Calculations on rhombohedral Bi(11-20) surface in R-3m, No. 166 (11.5-Å-thick slab) with PBEsol+D3(BJ) (remark: doubtful) yield a near-Fermi-level density of states (DOS, window half-width ≈ 0.2 eV) of 0.131 states/eV per atom.
Calculations on orthorhombic Co1 Ni1 Pd2 in Pmmm, No. 47 with PBEsol yield a cell volume per atom of 12.7 A^3/atom.
Calculations on LiZnSb in F-43m with PBEsol yield a hole effective mass mh* harmonically averaged over directions of 0.109 m_e, a shear modulus (VRH average) of 29.04 GPa, an E_Hill of 72.37 GPa, an elastic stiffness coefficient c11 of 76.88 GPa, an elastic stiffness coefficient c12 of 32.79 GPa and an elastic stiffness coefficient c44 of 34.93 GPa.
Calculations on rhombohedral As1 Hg2 I1 in R3m, No. 160 with LDA yield a unit cell dimension a of 4.436 Å, a cell length c of 22.33 Å, a mass per unit volume of 7.892 g cm⁻³, a mean nearest-neighbor separation of 2.640 Å and a shortest interatomic distance of 2.503 Å.
Calculations on alpha-Sn(001) surface (10.0 Å film with H-terminated surfaces) with PBE yield an EA of 4.38 eV.
Calculations on orthorhombic Cd1 Li1 Na1 O4 Si1 in Pmm2, No. 25 with MACE-MPA-0 (machine-learned potential) yield a highest zone-center phonon frequency of the computed cell of 772.2 cm^-1.
Calculations on tetragonal HfO2(100) surface (5.4-Å-thick slab) with HSE03 yield an EA of 1.67 eV. Experimentally, HfO2 (phase not stated) has an electron affinity of 2.5 eV.
Calculations on a cadmium dopant on a rhenium site in cubic Re1 Si1 in P213, No. 198 (1 out of 16) with PBEsol yield a near-Fermi-level density of states (DOS, window half-width ≈ 0.4 eV) of 0.584 states/eV per atom.
Calculations on an antimony dopant on a silicon site (3-fold site) in trigonal C1 Ge1 Si2 in P3m1, No. 156 (1 out of 18) with GFN1-xTB (tight binding) yield a near-Fermi-level density of states (DOS, window half-width ≈ 0.4 eV) of 0.105 states/eV per atom.
With PBEsol, we obtain for the (11-20) surface of Ga4AlP5 in R3m (7.6 Å film) an EA of 4.39 eV.
With r2SCAN, we obtain for hcp Ru in P63/mmc a near-Fermi-level density of states (DOS, window half-width ≈ 0.4 eV) of 0.737 states/eV per atom.
With r2SCAN, we obtain for a neutral germanium vacancy defect (site 2 of 2) in monoclinic Ge2 O8 Si1 Sn1 in P2, No. 3 (pure-element reservoirs, 24-atom supercell) a formation enthalpy of 11.32 eV.
With PBE, we obtain for orthorhombic O4 Ru1 W1(010) surface in Cmmm, No. 65 (6.8-Å-thick slab) (remark: doubtful: it includes the strain energy of another functional's geometry) a specific surface energy of 1.02 J/m².
With revPBE, we obtain for a thin (100)-oriented layer of As1 Fe1 Na1 (film thickness ~8 Å, plane indexed on the ordered lattice, Ga replacing the outermost As atoms) a net magnetic moment μ of 0.73 μ_B/atom.
With PBEsol, we obtain for ScInAlGaO6 in R3 a cell volume per atom of 10.4 A^3/atom.
With r2SCAN, we obtain for a neutral O vacancy (site 6 of 6) in CdZn5O6 in P3m1 (36-atom cell, from the pure elements) a formation enthalpy of 4.24 eV.
Calculations on a vanadium dopant on a molybdenum site in orthorhombic ordered W0.5Mo0.5O3 in Amm2, No. 38 (1 out of 4) with PBE yield a unit cell dimension a of 7.459 Å, a b-axis length of 5.517 Å, a cell length c of 5.566 Å, an average nearest-neighbor distance at the 4-coordinate dopant site of 1.783 Å and a volume change per atom of -1.190 %.
With PBE+D3(BJ), we obtain for alpha-NaS(10-10) surface in P-62m, No. 189 (17.5-Å-thick slab) (remark: doubtful: it includes the strain energy of another functional's geometry) a specific surface energy of 0.70 J/m².
Calculations on orthorhombic Nb1 Si6 Ta2 in C222, No. 21 with PBEsol yield a cell volume per atom of 14.3 A^3/atom.
Calculations on a neutral Hf vacancy (site 2 of 2) in Hf3ZrO8 in I-42m (24-atom cell, from the pure elements) with PBE yield a formation enthalpy of 16.01 eV.
With WC, we obtain for orthorhombic ordered Mg0.25Zn0.75O in Amm2, No. 38 a calculated lowest direct band-gap energy E_dir of 1.145 eV. Experiment gives Mg0.25Zn0.75O (alloy, wurtzite, P63mc) a band gap of 3.8 eV (film, 300 K, optical absorption).
With PBE, we obtain for a (110) film of CoFe (about 10 Å thick, with Ti for the outermost Fe) a net magnetic moment μ of 1.35 μ_B/atom.
With HSE06@PBE, we obtain for cubic C(110) surface in Fd-3m, No. 227 (3.8 Å film with H-terminated surfaces) a calculated lowest direct band-gap energy E_dir of 3.585 eV. As measured, bulk C (diamond, Fd-3m) has a smallest direct gap of 7.4 eV (single crystal, 300 K, type IIa, optical).
With r2SCAN, we obtain for hexagonal La2O3(11-20) surface in P-3m1, No. 164 (3.9-Å-thick slab) an ionisation energy of 4.22 eV.